compound  symmetry  system  method  remark  result  measured
2H-WSe2  P63/mmc  +2.25% shear strain between [1-100] and [11-20]  HSE06+D3  -  computed band gap 1.52 eV  unstrained WSe2 (2H, P63/mmc): band gap 1.2 eV
InGa2Al  P4/mmm  -  HSE  doubtful: it relaxed to a cell whose proportions differ from the given one's by over 8%  lowest optical phonon at the zone centre (negative if imaginary) 18.92 cm⁻¹  -
Cu4Bi  I4/m  -  r²SCAN  -  density of states within about 0.2 eV of the Fermi level 0.303 states/eV per atom; elastic constant C11 128.6 GPa; elastic constant C12 69.71 GPa; elastic constant C13 97.98 GPa; elastic constant C33 115.7 GPa; elastic constant C44 29.15 GPa  -
HfTiV2Ge2  I4mm  -  HSE  -  computed band gap 0.00 eV  -
BaSrPtO3  C2/m  -  GGA-PBEsol  -  elastic Debye temperature 334.2 K  -
Li2CdI4  P-42m  under biaxial strain of -1.2% in the (001) plane  LDA  -  computed band gap 2.34 eV  -
Cd2SiO4  P-3m1  -  LDA  -  volume 12.8 Å³ per atom  -
SrLa2Hg3  P4/mmm  +4.5% [100]/[001] shear strain  PET-MAD-S 1.6 (machine-learned potential)  -  energy relative to the unstrained cell 4.383 meV/atom; shear stress 0.992 GPa  -
NiCu2  C2/m  -  r²SCAN  -  density of states within about 0.2 eV of the Fermi level 0.690 states/eV per atom  -
Ta2V3W  R-3m  -  SevenNet-0 (machine-learned potential)  -  lowest optical phonon at the zone centre (negative if imaginary) 64.87 cm⁻¹  -
Pt5Ni  Amm2  -  EAM (force field)  -  volume 14.4 Å³ per atom  -
AgSn2  Fm-3m  -0.8% biaxial strain in the (111) plane  HSE  -  volume 25.5 Å³ per atom  -
Y3LiNiCuAl3  P-6  -  GGA-PBEsol  -  formation energy -0.41 eV per atom  -
Ru2CoAl4  R-3m  +1% uniaxial strain along [11-20]  r²SCAN  without LO-TO splitting  highest zone-center phonon 353 cm⁻¹  -
Cs3TeF  Pm-3m  -  HSE  -  computed band gap 2.95 eV  -
TaOsFeZn  Imm2  -  PET-OMat-S (machine-learned potential)  -  volume 14.3 Å³ per atom  -
V3Ag4  P6/mmm  lattice parameters set to V3Pd4 values  HSE  -  density of states within about 0.2 eV of the Fermi level 0.512 states/eV per atom  -
Sn2TiS2Se4  P-3m1  under biaxial strain of +1.5% in the (0001) plane  r2SCAN+D3(BJ)  -  lattice constant a 3.757 Å; lattice constant c 17.97 Å; density 5.030 g/cm³; mean distance to the nearest neighbour 2.629 Å; shortest distance from Se to its first shell of neighbours 2.692 Å; longest distance from Se to its first shell of neighbours 2.693 Å  -
CsNaLiAs  R3m  -  WC  doubtful: the gap is so narrow that the bands may be crossed or inverted  computed band gap 0.03 eV  -
Au2In2Sb  P-3m1  -4.5% uniaxial strain parallel to [11-20]  HSE  -  computed band gap 0.00 eV  -
KTaO2  P63/mmc  -  GGA-PBEsol  -  volume 12.4 Å³ per atom  -
vacancy-ordered double perovskite Cs2HfBr6  -  -  PBEsol+D3(BJ)-ATM  -  static dielectric constant 6.9  -
Hg5SeTe4  R3m  -  PET-OMat-S (machine-learned potential)  -  volume 35.8 Å³ per atom  -
Mg2ScWS3O3  P1  -  r²SCAN  -  formation energy -1.99 eV per atom  -
SnSi3  Cmcm  -  PET-OMAD-S (machine-learned potential)  -  bulk modulus 71 GPa  -
In4SeS3  Cm  +1% biaxial strain in the (100) plane  r2SCAN50  -  computed smallest direct gap 3.465 eV  -
La2Zn2I  P-6m2  -  r²SCAN  -  density 6.208 g/cm³; mean distance to the nearest neighbour 2.985 Å; lattice constant a 4.423 Å; lattice constant c 8.455 Å; mean distance from the Zn site to its 3 nearest neighbours 2.553 Å  -
K2Zn2PAs  P-6m2  -  WC  -  volume 24.7 Å³ per atom  -
PtNi3Al4  Im-3m  -  LDA  -  density of states within about 0.2 eV of the Fermi level 0.380 states/eV per atom  -
Sc2S2Te  Immm  +4.5% biaxial strain in the (100) plane, other dimensions held  PBEsol0  -  computed smallest direct gap 2.815 eV  -
InAlAsP  P222_1  -  GGA-PBEsol  without LO-TO splitting  highest zone-center phonon 392 cm⁻¹  -
α-SnSe  Pnma  +6.75% shear strain between [010] and [100]  rVV10  -  computed smallest direct gap 0.809 eV  unstrained SnSe (Pnma): smallest direct gap 1.3 eV